Calculated properties

1. YNbO₄ (yttrium niobate) [P2₁, No. 4], Liᵢ× defect, cell size N_atoms = 24: DFT-PBEsol (remark: doubtful: the moment doesn't fit the electron count, so bands are partly filled on this k-mesh) calculated maximum gap around the Fermi energy 2.503 eV, calculated energy gap between occupied and unoccupied states 0.000 eV; vs observed: undoped YNbO4 (monoclinic fergusonite, C2/c): band gap 4.55 eV (powder, UV-vis diffuse reflectance)
2. CdZn₅S₆ [P3m1, No. 156], V_Zn× defect (site 3 of 5), cell size N_atoms = 48: DFT (LDA) (remark: doubtful: the moment doesn't fit the electron count, so bands are partly filled on this k-mesh) calculated maximum gap around the Fermi energy 1.704 eV, calculated energy gap between occupied and unoccupied states 0.000 eV
3. VBrCl [Cm, No. 8]: PBE0 calculated maximum gap around the Fermi energy 4.741 eV, calculated energy gap between occupied and unoccupied states 4.741 eV, highest spin moment of any atom 2.461 μB
4. Al₃As₂Sb [Cm, No. 8], Sb_Al× defect (next to 3 As and 1 Sb), cell size N_atoms = 30: HSE06@PBE (remark: doubtful) calculated maximum gap around the Fermi energy 0.901 eV
5. ScGaN2 [R-3m], neutral Sc vacancy, 28-atom cell: WC calculated maximum gap around the Fermi energy 1.805 eV, calculated energy gap between occupied and unoccupied states 0.000 eV
6. 3R-molybdenum diselenide, As_Se defect (site 2 of 2), 1 out of 24: rev-vdW-DF2 calculated maximum gap around the Fermi energy 0.683 eV, calculated energy gap between occupied and unoccupied states 0.000 eV; vs observed: MoSe2 (R3m): optical gap 1.54 eV (nanostructure, 1 layer, photoluminescence)
7. stishovite (SiO2) [P42/mnm], neutral O vacancy, 24-atom cell: HSE06@PBE calculated maximum gap around the Fermi energy 4.844 eV, calculated energy gap between occupied and unoccupied states 4.844 eV; vs observed: undoped SiO2 (P42/mnm): optical gap 8.75 eV (single crystal, 290 K, optical absorption threshold)
8. NaMnO2 [P2/c], neutral O interstitial, 32-atom cell: hybrid DFT (HSE06) calculated maximum gap around the Fermi energy 3.602 eV, calculated energy gap between occupied and unoccupied states 3.602 eV, net spin magnetisation per cell 0.000 μB, highest spin moment of any atom 3.716 μB
9. ZnWO4 [F-43m], V substituting for W, 25% V: DFT (r2SCAN) calculated maximum gap around the Fermi energy 4.203 eV, calculated energy gap between occupied and unoccupied states 0.000 eV
10. Ta₂O₅ (tantalum pentoxide) [Cmmm, No. 65], Zr_Ta defect, x_Zr = 25%: LAK calculated maximum gap around the Fermi energy 2.786 eV, calculated energy gap between occupied and unoccupied states 0.000 eV; vs observed: undoped Ta2O5 (Amm2): band gap 4.0 eV (powder, diffuse reflectance)
11. 2H-tin disulfide, Bi_S defect, 1 out of 18: mBJ calculated maximum gap around the Fermi energy 0.768 eV, calculated energy gap between occupied and unoccupied states 0.000 eV; vs observed: undoped SnS2 (hexagonal, P-3m1): band gap 2.3 eV
12. ZrSSe [C2/m, No. 12], S_Se× defect, cell size N_atoms = 36: HSE06@PBE calculated maximum gap around the Fermi energy 1.560 eV, calculated energy gap between occupied and unoccupied states 1.560 eV; vs observed: undoped ZrSSe (alloy, P-3m1): band gap 1.32 eV (optical absorption)
13. Li₄Cl₃Br [Cmmm, No. 65], S_Cl defect (site 2 of 2), 1 out of 12: DFT-PBE calculated maximum gap around the Fermi energy 4.577 eV, calculated energy gap between occupied and unoccupied states 0.497 eV
14. SnGe2SiO8 [C2], Ga substituting for Ge, 1 in 4: DFT-PBEsol calculated maximum gap around the Fermi energy 2.337 eV, calculated energy gap between occupied and unoccupied states 0.221 eV
15. WMoS2Se2 [P3m1]: HSE06@PBE calculated maximum gap around the Fermi energy 1.198 eV, calculated energy gap between occupied and unoccupied states 1.198 eV; vs observed: WMoS2Se2 (alloy, P63/mmc): optical gap 1.74 eV (nanostructure, UV-Vis absorbance)
16. Y₂O₃ (yttrium oxide) [R-3c, No. 167], Liᵢ× defect, cell size N_atoms = 30: DFT (LDA) calculated maximum gap around the Fermi energy 3.910 eV, calculated energy gap between occupied and unoccupied states 0.076 eV; vs observed: undoped Y2O3 (cubic bixbyite, Ia-3): optical gap 5.71 eV (powder, diffuse reflectance)
17. TiGeO₄ [Cmmm, No. 65]: hybrid DFT (HSE06) calculated maximum gap around the Fermi energy 2.751 eV, calculated energy gap between occupied and unoccupied states 2.751 eV
18. Li₂NbBiO₆ [R3, No. 146], Bi_Nb× defect, cell size N_atoms = 40: DFT-PBE (remark: doubtful: the result may have an error that comes from the set-up or the analysis) calculated maximum gap around the Fermi energy 1.516 eV
19. MgCdTe2 [P-4m2]: DFT-PBEsol calculated maximum gap around the Fermi energy 1.420 eV, calculated energy gap between occupied and unoccupied states 1.420 eV
20. zinc-blende CdSe [F-43m], Ag substituting for Cd, 1 in 16: DFT (r2SCAN) calculated maximum gap around the Fermi energy 0.899 eV, calculated energy gap between occupied and unoccupied states 0.000 eV; vs observed: undoped CdSe (zincblende, F-43m): band gap 1.7 eV (300 K)
21. Pb₃SnO₄ [P4mm, No. 99], Cu_Sn defect, 1 out of 4: LDA+U (remark: doubtful) calculated maximum gap around the Fermi energy 0.724 eV
22. cubic boron phosphide, B_P× defect, cell size N_atoms = 54: DFT-PBEsol calculated maximum gap around the Fermi energy 0.941 eV, calculated energy gap between occupied and unoccupied states 0.000 eV; vs observed: undoped BP (adamantine, F-43m): band gap 2.0 eV (300 K)
23. K₄PtGeF₁₂ [P-3m1, No. 164], Hᵢ× defect, cell size N_atoms = 36: PBE0@PBE (remark: doubtful) calculated maximum gap around the Fermi energy 3.652 eV
24. NiO [R-3m]: hybrid DFT (HSE06) (remark: doubtful: the step to a band edge, which was taken from another method's bands, may not hold here) calculated maximum gap around the Fermi energy 4.514 eV, calculated energy gap between occupied and unoccupied states 4.514 eV; vs observed: band gap 4.0 eV (powder, O K-edge x-ray emission and absorption)